DFT results

| compound | symmetry | case | method | remark | result | observed |
|---|---|---|---|---|---|---|
| Al2SeS | P-6m2 | -2.25% biaxial strain in the (0001) plane | vdW-DF | - | E_strain 9.533 meV atom⁻¹; mean biaxial stress (tension positive) -2.747 GPa | - |
| Al1 In2 N6 Sc3 | C2/m | - | DFT (LDA) | - | calculated direct gap Eg,dir 1.739 eV | - |
| Pb1 Sb2 Si1 | R3m | - | rVV10 | - | atomic volume 36.3 Å^3/atom | - |
| Fe5 Pd1 | P-6m2 | - | EAM (force field) | - | atomic volume 12.5 Å^3/atom | - |
| C5 Si2 Ti1 W2 | R3m | - | MACE-MPA-0 (machine-learned potential) | - | E_form 0.05 eV atom⁻¹ | - |
| hcp Nb | P63/mmc | - | DFT (LDA) | - | electronic DOS in a window of about ±0.2 eV centered on the Fermi energy 1.301 states/eV per atom; avg. Fermi velocity vF 5.225 10⁵ m/s | - |
| K2 Nb4 Ni2 O13 | C2/m | - | PBE+U | - | atomic volume 14.2 Å^3/atom | - |
| Ge1 O4 Zn3 | R3m | -0.5% biaxial strain parallel to (0001) | rev-vdW-DF2 | - | E_strain 0.472 meV atom⁻¹; mean biaxial stress (tension positive) -1.027 GPa | - |
| Ni3TeO6 | R3 | -2% biaxial strain in the (0001) plane | SevenNet-0 (machine-learned potential) | - | atomic volume 10.5 Å^3/atom | unstrained Ni3TeO6 (R3): volume 10.37 Å³/atom (292 K, diffraction) |
| Nb1 Ni6 V1 | C2/m | ε_[001] = +2%, uniaxial | MACE-MPA-0 (machine-learned potential) | - | E_strain 2.767 meV atom⁻¹; uniaxial stress (+ tensile, − compressive) 3.853 GPa | - |
| Al2 Ge2 S5 | P-3m1 | - | PET-OMAD-S (machine-learned potential) | doubtful: it includes the strain energy of another functional's geometry | E_form -0.67 eV atom⁻¹ | - |
| Fe3 Pb1 | Fm-3m | - | DFT (PBEsol) | without LO-TO splitting | ω_max(Γ) 225 1/cm | - |
| CdInAlO4 | Imma | +1.5% biaxial strain in the (001) plane | DFT (LDA) | - | orientationally averaged effective hole mass (harmonic average) 1.307 m_e | - |
| Hf2 N7 Ti5 | C2/m | ordering with C2/m symmetry, 48% of pairs unlike | r²SCAN+rVV10 | doubtful: it includes the strain energy of another functional's geometry | E_form -2.03 eV atom⁻¹ | - |
| GaS | - | sheet | DFT (PBE) | - | electron effective mass 0.22 m_e | - |
| WMoS2Te2 | P-6m2 | at 2 GPa | DFT (LDA) | without LO-TO splitting | ω_max(Γ) 409 1/cm | - |